HoZrS2 (P63/mmc); PBE (remark: 4f moments left out); net magnetic moment μ 0.00 Bohr magnetons per atom
NaYSi2O4(OH)4 (P1); r2SCAN+rVV10; enthalpy of formation -2.39 eV per atom
tetragonal CrFeNi$_2$ (P4$_2$/mmc); r²SCAN; largest atom-resolved magnetic moment 2.99 μ_B; net magnetization 0.20 T; magnitude of the spin polarization at the Fermi level 59 %
ScMn2 (Ama2); r²SCAN; G 59 GPa; Young's modulus (Y) 136 GPa
Sr3SiO5 (I4/mcm); r²SCAN; mass density 4.83 g/cm^3; cohesive energy per atom 5.91 eV per atom
hexagonal Ba$_2$Au$_2$BiSb (P$\bar{6}$m2); r²SCAN; mass density 8.59 g/cm^3; decomposition energy ΔE$_d$ (compound minus competing phases) 5 meV atom⁻¹; cohesive energy per atom 3.63 eV per atom; electronic density of states at the Fermi level N(E$_F$) 0.039 per eV per atom
tetragonal Sr$_4$Fe$_4$O$_{11}$ (P4/mmm); r2SCAN+U; volume 12.3 Å³ per atom [observed: Sr4Fe4O11 (Cmmm): volume 12.17 Å³/atom (diffraction)]
orthorhombic NbIBr$_3$ (Immm); r2SCAN+rVV10; enthalpy of formation -0.94 eV per atom
orthorhombic Sr$_2$PdO$_3$ (Immm); HSE06; calculated band-gap energy 2.07 eV
monoclinic P$_2$S$_2$ (P2$_1$/m); r2SCAN+D4; mass density 2.15 g/cm^3 [observed: P2S2 (α, C2/c): density 2.22 g/cm³]
triclinic CoF$_3$ (P$\bar{1}$); r2SCAN+U; largest atom-resolved magnetic moment 3.12 μ_B; net magnetization 0.00 T; energy by which FM order is favored over the best competing order -148 meV per magnetic atom [observed: CoF3 (R-3c): ordered moment 4.4 μB (for Co, 4.2 K)]
orthorhombic NaPdAs (Cmcm); r²SCAN; net magnetic moment μ 0.00 Bohr magnetons per atom
tetragonal Ti$_2$OTe$_2$ (I4/mmm); r2SCAN+D4; volume 22.7 Å³ per atom
CsFe2F7 (P4/mmm); r2SCAN+U fit to orders, Monte Carlo; Néel temperature from energy mapping 293 K
monoclinic KSiF$_5$·H$_2$O (Cm); HSE06; calculated band-gap energy 9.52 eV
tetragonal TaAu (P4/nmm); PBE; net magnetic moment μ 0.00 Bohr magnetons per atom
tetragonal Pt$_5$IrO$_8$ (P$\bar{4}$m2); r²SCAN; mass density 12.31 g/cm^3; cohesive energy per atom 4.74 eV per atom; electronic density of states at the Fermi level N(E$_F$) 0.622 per eV per atom
monoclinic Mn$_6$Fe$_3$Se$_{10}$ (P2); r²SCAN; largest atom-resolved magnetic moment 4.17 μ_B; net magnetization 0.10 T
rhombohedral Mg$_3$V$_2$O$_5$ (R3m); r2SCAN+U; volume 9.6 Å³ per atom
tetragonal Ra$_3$FeO$_5$ (I4/mcm); r²SCAN; mass loss as O$_2$ in the first decomposition step 1.0 %
BiNi3O6 (R3); r2SCAN+U; net magnetic moment μ 0.10 Bohr magnetons per atom
orthorhombic LiCuMnS$_2$ (I2$_1$2$_1$2$_1$); a study of an altermagnet's splitting in HSE06 (with r2SCAN's k-mesh correction) (remark: from a coarse k-mesh); average altermagnetic spin splitting (HSE06) 0.049 eV
Li3Ti2VO6 (C2/m); r²SCAN; mass density 4.06 g/cm^3; decomposition energy ΔE$_d$ (compound minus competing phases) 13 meV atom⁻¹; cohesive energy per atom 5.76 eV per atom; electronic density of states at the Fermi level N(E$_F$) 0.20 per eV per atom
1T-NiTe$_2$; r²SCAN; enthalpy of formation -0.23 eV per atom [observed: formation enthalpy -21 kcal/mol (298 K)]